## NbZrSi4 (F222)
PBEsol results
volume: 15.2 Å³ per atom

## NaAlGe (P4/nmm)
PBE results
density of states within about 0.2 eV of the Fermi level: 0.143 states/eV per atom

## Bi2SnHg (R3m)
PET-OMat-S (machine-learned potential) results
energy of formation: 0.15 eV per atom

## FeBiO3 (R3c), biaxial ε∥ = -1%, (0001) plane
revTPSS results
remark: not the ground state
density of states within about 0.2 eV of the Fermi level: 0.542 states/eV per atom
spin polarisation near the Fermi level: -59.75 %
largest spin moment on one atom: 2.898 μB
experiment: FeBiO3 (R3c): ordered moment = 3.9 μB (for Fe, give or take 0.2, including the spin that spreads onto neighbouring oxygen, at 5 K, by inelastic neutron scattering, on a single crystal)

## Al3PAsSb (P3m1)
RPBE results
volume: 25.3 Å³ per atom

## VAlAg4O6 (F222)
PBE results
density: 6.729 g/cm³
mean distance to the nearest neighbour: 1.988 Å
lattice constant a: 7.872 Å
lattice constant b: 8.223 Å
lattice constant c: 18.46 Å
mean distance from the Ag site to its 6 nearest neighbours: 2.617 Å

## PtNiPd2Ge4 (Pm), (100) in-plane biaxial strain of +3%, no out-of-plane cell relaxation
PBEsol results
mean distance to the nearest neighbour: 2.467 Å
shortest distance from Ni to its first shell of neighbours: 2.430 Å
longest distance from Ni to its first shell of neighbours: 2.592 Å

## CdHg2STe2 (Imm2)
Stillinger-Weber (force field) results
remark: without LO-TO splitting
top optical phonon: 344 cm⁻¹

## SrYGaO4 (I4mm)
PBE results
density: 5.720 g/cm³
mean distance to the nearest neighbour: 2.076 Å
lattice constant a: 3.836 Å
lattice constant c: 12.24 Å
mean distance from the Sr site to its first shell of neighbours: 2.321 Å

## V3WSeTe7 (Pm), biaxial ε∥ = +1%, (001) plane
rev-vdW-DF2 results
volume: 24.2 Å³ per atom

## cubic perovskite PbCsF3
HSE06@PBE results
calculated band gap: 3.70 eV

## ordered Hg0.5Zn0.5S (Cm)
HSE06@PBE results
calculated band gap: 1.46 eV

## Sn4PbTe5 (I4/mmm)
r²SCAN+rVV10 results
remark: doubtful: it includes the strain energy of another functional's geometry
energy of formation: -0.32 eV per atom

## PtSnSe4, sheet, isotropic in-plane strain of +2%
LDA results
energy relative to the unstrained cell: 8.672 meV/atom
mean in-plane stress, positive in tension: 1.642 N/m

## Zn3Ag3Ge2 (Pmm2)
PET-OMat-S (machine-learned potential) results
shear modulus (Hill average): 11.61 GPa
Young's modulus (Hill average): 33.12 GPa
Poisson's ratio (Hill average): 0.426
longitudinal speed of sound in a polycrystal: 3.347 km/s
transverse speed of sound in a polycrystal: 1.203 km/s
elastic Debye temperature: 157.6 K

## MoWS2Se2 (P3m1), biaxial ε∥ = -1.2%, (0001) plane
GLLB-SC results
remark: doubtful: the gap is so narrow that the bands may be inverted
mean electron mass: 0.64 electron masses